DFT results

Q: What does PET-OMat-S+D3(BJ) (machine-learned potential) give for 3R-InSe (+1.2% biaxial strain parallel to (0001))?
A: The energy relative to the unstrained structure is 1.996 meV/atom and the avg. in-plane stress (+ = tension) is 0.896 GPa.

Q: What does r2SCAN give for F$_5$LiORb$_2$Zr (space group I4mm)?
A: The average volume per atom is 15 Å^3/atom.

Q: What does HSE06 give for GeRu$_2$SiY (space group I4mm) ((001) in-plane biaxial strain of +3%, no out-of-plane cell relaxation) (remark: doubtful: the average over energy may be far from the value at the Fermi level itself, and can even change the other way)?
A: The average DOS within approximately ±0.2 eV of the Fermi level is 0.354 states/eV per atom.

Q: What does r2SCAN give for rock-salt PbTe (space group Fm-3m) (+1.2% uniaxial strain along [111])?
A: The energy relative to the unstrained structure is 0.645 meV/atom and the stress along the uniaxial loading direction (positive for tension) is 0.499 GPa.

Q: What does HSE06 give for HgNaSbTe$_4$ (space group I$\bar{4}$)?
A: The calculated lowest direct bandgap is 1.601 eV, the VRH shear modulus G is 3.59 GPa, the Hill Young's modulus E$_H$ is 9.74 GPa, the C11 is 17.68 GPa, the C12 is 6.92 GPa and the C13 is 9.78 GPa.

Task: estimate the HSE06 result for Ge$_2$LuO$_8$Ta (space group I$\bar{4}$) (fixed ScGe$_2$TaO$_8$ cell).
Answer: calculated E$_{gap}$ 5.2 eV

Task: estimate the r2SCAN result for α-Ti (+1% uniaxial strain parallel to [0001]).
Answer: average volume per atom 17 Å^3/atom
When unstrained Ti (P63/mmc) is measured, the volume is 17.66 Å³/atom (diffraction).

Task: estimate the r2SCAN result for Na$_2$Se$_4$TaTl (space group I$\bar{4}$2m).
Answer: theoretical density 5.544 g/cc, average distance from each atom to its closest neighbor 2.679 Å, unit cell dimension a 7.408 Å, c 8.157 Å and mean bond length between the Na site and its 4 nearest neighbours 3.036 Å

Task: estimate the PET-OMat-S (machine-learned potential) result for LaN$_2$Ni$_2$Sr (space group P$\bar{4}$m2).
Answer: wavenumber of the lowest-lying optical phonon at the Brillouin zone centre (negative if imaginary) 95.49 1/cm

Task: estimate the r2SCAN result for HgMg$_2$Se$_6$Zn$_3$ (space group P3m1) (remark: without LO-TO splitting).
Answer: highest optical phonon frequency at Γ 326 1/cm

Q: What does PBEsol give for Hf$_2$O$_8$SiSn (space group C2/m)?
A: The conduction-band effective mass is 0.39 m0.

Task: estimate the r2SCAN result for Au$_2$Ba$_4$O$_8$Sr (space group I4/mmm).
Answer: relative permittivity ε$_r$ (electronic contribution, averaged over directions) 4.455 and zero-frequency electronic refractive index (directional average) 2.111

Task: estimate the LDA result for MnAg2AuS4 (space group I-42m) (remark: doubtful: it includes the strain energy of another functional's geometry).
Answer: MnAg$_3$S$_4$–MnAu$_3$S$_4$ mixing energy (I$\bar{4}$2m endmembers as reference) -3.213 meV/atom

Task: estimate the PBEsol result for Mo$_4$RuW (space group P4/mmm) (fixed Ta$_4$WRu cell).
Answer: average DOS within approximately ±0.2 eV of the Fermi level 1.034 states/eV per atom, orientationally averaged unscreened plasma frequency 4.462 eV, ab-plane unscreened plasma frequency 4.748 eV, free-carrier plasma energy in the c direction 3.827 eV, direction-averaged resistivity scaling figure of merit (ρ$_{0λ}$) 10.36 10⁻¹⁶ Ω m² and basal-plane ρλ 8.718 10⁻¹⁶ Ω m²

Q: What does MVS give for Cs$_2$I$_4$InNa (space group P2/m) (remark: doubtful)?
A: The reciprocal of the direction-averaged inverse hole effective mass is 1.157 m0.

Q: What does HSE06 give for Co$_4$Ge$_4$NbTa$_3$ (space group P$\bar{4}$3m)?
A: The calculated E$_{gap}$ is 1.7 eV.

Q: What does r2SCAN give for Al$_2$GaSb$_3$ (space group Imm2)?
A: The calculated E$_{gap}$ is 1.1 eV.

Task: estimate the r2SCAN result for AlLuMgO$_4$ (space group Imma) (+2% uniaxial strain parallel to [010]).
Answer: energy relative to the unstrained structure 2.844 meV/atom and stress along the uniaxial loading direction (positive for tension) 3.922 GPa

Task: estimate the r2SCAN result for Au$_3$Cu (space group I4/mmm) (+2.4% biaxial strain parallel to (100)).
Answer: average DOS within approximately ±0.2 eV of the Fermi level 0.257 states/eV per atom, average v$_F$ 11.91 10⁵ m/s, energy relative to the unstrained structure 1.339 meV/atom and avg. in-plane stress (+ = tension) 0.591 GPa

Task: estimate the PET-OMAD-S (machine-learned potential) result for LiBiSSe (space group R3m).
Answer: C44 21.45 GPa, Poisson's ratio ν$_H$ in the Hill approximation 0.262, longitudinal wave speed c$_L$ in a polycrystal 3.431 km s⁻¹, isotropic aggregate V$_S$ 1.949 km s⁻¹ and Debye temperature Θ$_D$ from the average sound velocity 230.1 K

Q: What does PBEsol+DMFT give for Fe$_3$Mn$_2$ (space group Fmmm)?
A: The largest screened d-shell local moment in the paramagnetic phase is 1.656 Bohr magnetons and the largest instantaneous d-shell magnetic moment is 2.289 Bohr magnetons.

Q: What does LAK give for CaISbSr (space group R3m)?
A: The average volume per atom is 39 Å^3/atom.

Task: estimate the PBEsol result for Ag$_2$Pb$_2$Se$_3$ (space group C2/m).
Answer: formation enthalpy -0.3 eV atom⁻¹

Task: estimate the PBEsol result for AuCuPd$_2$ (space group P4/mmm).
Answer: wavenumber of the lowest-lying optical phonon at the Brillouin zone centre (negative if imaginary) 118.8 1/cm

Q: What does PBEsol give for AuPdZn (space group Cm) (-1.5% biaxial strain parallel to (001)) (remark: without LO-TO splitting)?
A: The highest optical phonon frequency at Γ is 204 1/cm.

Task: estimate the r2SCAN+D3(BJ) result for Bi$_6$S$_2$Se$_2$Te$_5$ (space group C2/m).
Answer: conduction-band effective mass 0.16 m0

Task: estimate the r2SCAN result for Cd$_3$Hg$_2$Se$_2$Te$_3$ (space group R3m).
Answer: theoretical density 6.491 g/cc, average distance from each atom to its closest neighbor 2.747 Å, unit cell dimension a 4.528 Å, c 55.29 Å and mean bond length between the Hg site and its 4 nearest neighbours 2.797 Å

Task: estimate the r2SCAN+rVV10 result for TaNi6Al (space group P4/mmm).
Answer: formation enthalpy -0.4 eV atom⁻¹

Task: estimate the TM result for F$_6$Li$_2$Pb (space group P$\bar{3}$1m) (remark: doubtful).
Answer: reciprocal of the direction-averaged inverse hole effective mass 5.453 m0

Task: estimate the r2SCAN result for Ga$_2$NSb (space group Pmc2$_1$) (P = 8 GPa).
Answer: wavenumber of the lowest-lying optical phonon at the Brillouin zone centre (negative if imaginary) 24.51 1/cm

Q: What does r2SCAN give for Mg2SeTe (space group R-3m) (-2.4% biaxial strain in the (0001) plane, other dimensions held)?
A: The energy relative to the unstrained structure is 12.67 meV/atom and the avg. in-plane stress (+ = tension) is -3.805 GPa.

Task: estimate the r2SCAN result for wurtzite BP (space group P63mc).
Answer: average lattice thermal conductivity at room temperature 402.4 W/(m·K), κ$_L$ (⊥ c, 300 K) 425.5 W/(m·K), c-axis lattice thermal conductivity at room temperature 356.1 W/(m·K) and average lattice thermal conductivity of the isotopically pure crystal at room temperature 436.6 W/(m·K)
As measured, BP (F-43m) has a thermal conductivity of 490 W/(m K) (295 K, time-domain thermoreflectance) and a thermal conductivity of 350 W/(m K) (300 K).